{"compound": "RbKMgCl4", "space_group": "I4mm, #107", "method": "GGA-PBEsol", "lowest optical-branch frequency at the BZ center (negative for an imaginary mode) [cm⁻¹]": 52.35, "average high-frequency dielectric constant": 2.633, "direction-averaged n(0)": 1.623, "signed birefringence (nε − nω)": -0.012}
{"compound": "CdZrZn2", "space_group": "P4/mmm, #123", "system": "keeping the MgZrZn2 lattice", "method": "PET-MAD-S 1.6 (machine-learned potential)", "lowest optical-branch frequency at the BZ center (negative for an imaginary mode) [cm⁻¹]": 93.62}
{"compound": "Cd4ZnSe5", "space_group": "I-4m2", "method": "Stillinger-Weber (force field)", "lowest optical-branch frequency at the BZ center (negative for an imaginary mode) [cm⁻¹]": 50.55}
{"compound": "CaRhSi5", "space_group": "P4/mmm, #123", "method": "GGA-PBEsol", "lowest optical-branch frequency at the BZ center (negative for an imaginary mode) [cm⁻¹]": -169.0}
{"compound": "Li2O", "space_group": "Fm-3m", "system": "+6.75% shear strain between [001] and [110]", "method": "r2SCAN+D3(BJ)", "lowest optical-branch frequency at the BZ center (negative for an imaginary mode) [cm⁻¹]": 428.6, "average high-frequency dielectric constant": 2.735, "direction-averaged n(0)": 1.654, "measured": "unstrained Li2O (Fm-3m): electronic permittivity 2.68 (infrared reflectivity); unstrained Li2O (cubic, Fm-3m): refractive index 1.644 (at 589 nm, 298 K)"}
{"compound": "TaNbCu2Si4", "space_group": "P4mm", "method": "GGA-PBEsol", "lowest optical-branch frequency at the BZ center (negative for an imaginary mode) [cm⁻¹]": 121.8, "basal-plane ρe-ph at 300 K [μΩ·cm]": 29.09, "c-axis ρe-ph at 300 K [μΩ·cm]": 27.37, "electron-phonon mass enhancement parameter λ": 0.144, "electron mean free path at 300 K [nm]": 16.68}
{"compound": "laitakarite (Bi4Se3)", "system": "(0001) in-plane biaxial strain of +3%", "method": "rVV10", "lowest optical-branch frequency at the BZ center (negative for an imaginary mode) [cm⁻¹]": 24.09}
{"compound": "Y2Ni2Te", "space_group": "P-6m2, #187", "system": "(0001) in-plane biaxial strain of -2%", "method": "GGA-PBEsol", "lowest optical-branch frequency at the BZ center (negative for an imaginary mode) [cm⁻¹]": 92.34}
{"compound": "InGa2P3", "space_group": "I-4m2", "system": "at 4 GPa", "method": "GFN1-xTB (tight binding)", "lowest optical-branch frequency at the BZ center (negative for an imaginary mode) [cm⁻¹]": 60.58}
{"compound": "Hf4PdPt3Ge4", "space_group": "P-43m, #215", "method": "r²SCAN", "lowest optical-branch frequency at the BZ center (negative for an imaginary mode) [cm⁻¹]": 97.33}
{"compound": "CuScSn", "space_group": "P63mc, #186", "method": "PET-OMAD-S (machine-learned potential)", "lowest optical-branch frequency at the BZ center (negative for an imaginary mode) [cm⁻¹]": 99.27}
{"compound": "TaRu3Si2", "space_group": "P4/mmm, #123", "method": "GGA-PBEsol", "lowest optical-branch frequency at the BZ center (negative for an imaginary mode) [cm⁻¹]": 42.29}
{"compound": "Ba4AsSe2Cl", "space_group": "P2/m, #10", "method": "r²SCAN", "lowest optical-branch frequency at the BZ center (negative for an imaginary mode) [cm⁻¹]": 51.49}
{"compound": "Ga2AlP2As", "space_group": "Imm2, #44", "system": "(010) in-plane biaxial strain of +1%", "method": "r²SCAN", "lowest optical-branch frequency at the BZ center (negative for an imaginary mode) [cm⁻¹]": 104.5, "average κL at 300 K [W/m·K]": 39.73, "average κL at 300 K (isotopically pure) [W/m·K]": 40.66}
{"compound": "In2AlAsSb2", "space_group": "P3m1, #156", "system": "(0001) in-plane biaxial strain of +2%", "method": "N12", "lowest optical-branch frequency at the BZ center (negative for an imaginary mode) [cm⁻¹]": 28.01}
{"compound": "Sc4PSe3", "space_group": "Pm-3m", "method": "GGA-PBEsol", "lowest optical-branch frequency at the BZ center (negative for an imaginary mode) [cm⁻¹]": 71.39}